At the GGA-PBE level, Sn2GeSi in P3m1 (+0.75% biaxial strain in the (0001) plane) (remark: without LO-TO splitting) shows a highest phonon wavenumber at q = 0 (without LO–TO splitting) of 314 1/cm.

At the r²SCAN level, Ca2BiTaO6 in Pmm2 shows an electron effective mass of 2.22 m0.

According to rSCAN, Cu2InGaO4 in P-3m1, #164 has a cell volume per atom of 12.3 Å³ per atom.

According to GGA-PBE, RuNiSi2 in P4/mmm (at 1.5 GPa) has a cell volume per atom of 11.9 Å³ per atom.

At the GGA-PBEsol level, YGa3N4 in Pmmm, #47 (remark: doubtful) shows a DOS within ~0.2 eV of EF of 0.065 states/eV per atom.

According to GGA-PBE, GaAl2N3 in Cm, #8 (under uniaxial strain of -3.6% in the [100] direction) has a lattice parameter along the a axis of 11.16 Å, a b of 3.183 Å, a c-axis lattice parameter of 7.535 Å, a density of 4.249 g/cc, an average distance from each atom to its closest neighbor of 1.899 Å and a shortest Al nearest-neighbour distance of 1.880 Å.

At the PBE+D3 level, indium monotelluride (InTe) in P63/mmc, #194 ((0001) plane strained biaxially by -1.2%) shows a computed band gap of 0.40 eV. In the lab, InTe (P63/mmc) shows a band gap of 1.8 eV (film, 2 layers, scanning tunnelling spectroscopy).

According to GGA-PBEsol, Li2PbPAs in P4mm, #99 has a lattice parameter along the a axis of 3.843 Å, a c-axis lattice parameter of 7.098 Å, a density of 5.179 g/cc and an average distance from each atom to its closest neighbor of 2.600 Å.